At the r2SCAN level, As substituting for Te (6-fold site) in BaCaMnTe3 in Cmcm (1 in 18) (remark: not the ground state) shows a length of lattice vector a of 4.571 Å, a unit-cell parameter b of 15.10 Å, a unit-cell parameter c of 11.73 Å, an average distance from the impurity site to the 6 nearest atoms of 2.999 Å and a relative change in mean atomic volume of -1.811 %. According to r2SCAN, Mg4Co in I4/m, tetragonal has a length of lattice vector a of 7.670 Å and a unit-cell parameter c of 3.120 Å. According to r2SCAN, CuIn5S4Se4 in P-42m has a length of lattice vector a of 5.717 Å and a unit-cell parameter c of 11.33 Å. According to r2SCAN+rVV10, a La-for-Zr substitution (LaZr) in ZrWMo2S8 in P3m1, trigonal (1 of 4 replaced) has a length of lattice vector a of 3.267 Å, a unit-cell parameter c of 25.05 Å and a relative change in mean atomic volume of 1.070 %. According to r2SCAN+D3(BJ), Ag substituting for Zr in ZrS3 in P21/m (25% Ag) has a length of lattice vector a of 5.258 Å, a unit-cell parameter b of 3.582 Å, a unit-cell parameter c of 9.335 Å, an average distance from the impurity site to the 8 nearest atoms of 2.879 Å and a relative change in mean atomic volume of 4.604 %. According to r2SCAN, AgCuHgSnS4 in I-4, tetragonal has a length of lattice vector a of 5.740 Å and a unit-cell parameter c of 11.14 Å. At the r2SCAN level, Sn substituting for Ge in Rh3Ge2 in P-3m1 (1 in 12) shows a length of lattice vector a of 4.096 Å, a unit-cell parameter c of 5.239 Å, an average distance from the impurity site to the 8 nearest atoms of 2.628 Å and a relative change in mean atomic volume of 1.613 %. At the r2SCAN level, a vanadium-for-Ga substitution in GaAs (1 of 16 replaced) shows a length of lattice vector a of 5.674 Å, an average distance from the impurity site to the 4 nearest atoms of 2.464 Å and a relative change in mean atomic volume of 0.265 %. According to r2SCAN, Hf3NbAl2 in P-3m1, trigonal has a length of lattice vector a of 4.794 Å, a unit-cell parameter c of 5.747 Å, a mass density of 9.907 g/cm³, an average nearest-neighbor distance ⟨dNN⟩ of 2.814 Å and a minimum distance between any two atoms of 2.785 Å. At the r2SCAN level, a Zr-for-vanadium substitution (Zr_V) in L12 VCo3 (1 of 8 replaced) shows a length of lattice vector a of 3.503 Å, an average distance from the impurity site to the 12 nearest atoms of 2.561 Å and a relative change in mean atomic volume of 2.307 %. At the PBEsol level, an Y-for-vanadium substitution (Y_V) (12-fold site) in V3B2 in P4/mbm, tetragonal (1 of 18 replaced) shows a length of lattice vector a of 5.753 Å, a unit-cell parameter c of 3.014 Å, an average distance from the impurity site to the 12 nearest atoms of 2.592 Å and a relative change in mean atomic volume of 3.752 %. According to HSE06, Zn6S5Se in C2, monoclinic has a length of lattice vector a of 12.23 Å, a unit-cell parameter b of 5.470 Å and a unit-cell parameter c of 7.737 Å. According to r2SCAN, a Pd-for-Sn substitution (PdSn) in Ti2Sn in P63/mmc, hexagonal (doped with 16.7% palladium) has a length of lattice vector a of 4.703 Å, a unit-cell parameter c of 5.616 Å, an average distance from the impurity site to the 11 nearest atoms of 2.848 Å and a relative change in mean atomic volume of -1.217 %. According to r2SCAN, a Bi-for-Ti substitution (BiTi) in Ti2AlC MAX phase in P63/mmc, hexagonal (1 of 16 replaced) has a length of lattice vector a of 3.069 Å, a unit-cell parameter c of 13.98 Å, an average distance from the impurity site to the 3 nearest atoms of 2.597 Å and a relative change in mean atomic volume of 2.843 %. At the r2SCAN+D3(BJ) level, a P-for-Se substitution (PSe) (site 3 of 5) in HfZr4Se10 in C2/m, monoclinic (1 of 30 replaced) shows a length of lattice vector a of 13.82 Å, a unit-cell parameter b of 3.778 Å, a unit-cell parameter c of 14.46 Å, an average distance from the impurity site to the 3 nearest atoms of 2.536 Å and a relative change in mean atomic volume of -1.285 %. At the r2SCAN level, Pd3In in P63/mmc, hexagonal shows a length of lattice vector a of 5.691 Å, a unit-cell parameter c of 4.567 Å, a mass density of 11.26 g/cm³, an average nearest-neighbor distance ⟨dNN⟩ of 2.810 Å and a minimum distance between any two atoms of 2.807 Å. According to r2SCAN, a Sc-for-Al substitution (ScAl) (site 2 of 5) in TiAl3 in I4/mmm, tetragonal (doped with 8.33% scandium) has a length of lattice vector a of 3.897 Å, a unit-cell parameter c of 34.13 Å, an average distance from the impurity site to the 12 nearest atoms of 2.910 Å and a relative change in mean atomic volume of 3.870 %. According to r2SCAN+D3(BJ), a Bi-for-Se substitution (BiSe) (site 3 of 4) in TaMo3Se8 in P-6m2, hexagonal (doped with 3.12% bismuth) has a length of lattice vector a of 3.345 Å, a unit-cell parameter c of 26.04 Å, an average distance from the impurity site to the 3 nearest atoms of 2.878 Å and a relative change in mean atomic volume of 0.708 %. According to r2SCAN, Hg substituting for Al (next to 3 Ir, 2 Ni and 3 Rh) in IrRhNiAl3 in P3m1 (1 in 18) has a length of lattice vector a of 4.205 Å, a unit-cell parameter c of 5.153 Å, an average distance from the impurity site to the 8 nearest atoms of 2.689 Å and a relative change in mean atomic volume of 1.764 %. As measured, RuSb (Pnma) has a = 5.961, b = 3.702, c = 6.58 Å (diffraction, on the paper's own axes). According to PBEsol, RuSb in Pnma, orthorhombic has a length of lattice vector a of 5.844 Å, a unit-cell parameter b of 3.816 Å, a unit-cell parameter c of 6.506 Å, a mass density of 10.20 g/cm³, an average nearest-neighbor distance ⟨dNN⟩ of 2.607 Å and a minimum distance between any two atoms of 2.607 Å. According to r2SCAN, Pd3NiGe4 in Pm, monoclinic has a length of lattice vector a of 5.647 Å, a unit-cell parameter b of 3.552 Å, a unit-cell parameter c of 6.169 Å, a mass density of 8.971 g/cm³, an average nearest-neighbor distance ⟨dNN⟩ of 2.445 Å and a lattice angle β of the conventional cell of 90.06 degrees. At the r2SCAN level, a Fe-for-Ga substitution (FeGa) in chalcopyrite AgGaS2 in I-42d, tetragonal (1 of 8 replaced) shows a length of lattice vector a of 5.738 Å, a unit-cell parameter c of 10.42 Å, an average distance from the impurity site to the 4 nearest atoms of 2.274 Å and a relative change in mean atomic volume of -0.256 %. According to r2SCAN, a Bi-for-Cd substitution (BiCd) in MgCdSi2P4 in I-4, tetragonal (1 of 4 replaced) has a length of lattice vector a of 5.804 Å, a unit-cell parameter c of 10.13 Å, an average distance from the impurity site to the 4 nearest atoms of 2.749 Å and a relative change in mean atomic volume of 1.601 %. According to r2SCAN+D3(BJ), Cl substituting for Se (site 5 of 6) in Ga7AlTe2Se6 in P3m1 (1 in 18) has a length of lattice vector a of 3.844 Å, a unit-cell parameter c of 32.54 Å, an average distance from the impurity site to the 3 nearest atoms of 2.572 Å and a relative change in mean atomic volume of 0.172 %. According to PBEsol, a two-dimensional crystal of Te2As2S has a length of lattice vector a of 5.662 Å, a unit-cell parameter b of 6.867 Å and a thickness excluding van der Waals radii of 5.665 Å. At the r2SCAN level, an Ag-for-Zr substitution (AgZr) in ZrS in P4/nmm, tetragonal (1 of 16 replaced) shows a length of lattice vector a of 3.598 Å, a unit-cell parameter c of 5.604 Å, an average distance from the impurity site to the 6 nearest atoms of 2.795 Å and a relative change in mean atomic volume of 0.824 %. At the r2SCAN level, Cd2Hg2Zn3Te7 in Cm, monoclinic shows a length of lattice vector a of 7.796 Å, a unit-cell parameter b of 4.501 Å and a unit-cell parameter c of 25.98 Å. At the r2SCAN level, a Bi-for-P substitution (BiP) (4-fold site) in CaBe2Ge2-type ThCo2P2 (1 of 12 replaced) shows a length of lattice vector a of 4.082 Å, a unit-cell parameter c of 9.117 Å, an average distance from the impurity site to the 4 nearest atoms of 2.469 Å and a relative change in mean atomic volume of 3.491 %. According to r2SCAN, Ca6AgGa5 in Cmmm, orthorhombic has a length of lattice vector a of 5.194 Å, a unit-cell parameter b of 15.59 Å and a unit-cell parameter c of 7.240 Å. In experiments on Na3HoCl6 (P21/c), a = 6.868 Å (293 K, diffraction, on the paper's own axes). According to PBEsol, Na3HoCl6 in P21/c, monoclinic has a length of lattice vector a of 6.765 Å, a unit-cell parameter b of 7.237 Å, a unit-cell parameter c of 12.01 Å, a mass density of 3.012 g/cm³, an average nearest-neighbor distance ⟨dNN⟩ of 2.655 Å and a lattice angle β of the conventional cell of 123.1 degrees. At the r2SCAN+D3(BJ) level, a Mn-for-Bi substitution (MnBi) in rhombohedral Bi2Te3 (1 of 14 replaced) shows a length of lattice vector a of 4.365 Å, a unit-cell parameter c of 31.27 Å, an average distance from the impurity site to the 6 nearest atoms of 2.906 Å and a relative change in mean atomic volume of -2.371 %. At the PBEsol level, an Al-for-Ta substitution (AlTa) in Ta2GaC MAX phase in P63/mmc, hexagonal (1 of 16 replaced) shows a length of lattice vector a of 3.087 Å, a unit-cell parameter c of 13.52 Å, an average distance from the impurity site to the 3 nearest atoms of 2.113 Å and a relative change in mean atomic volume of -0.422 %.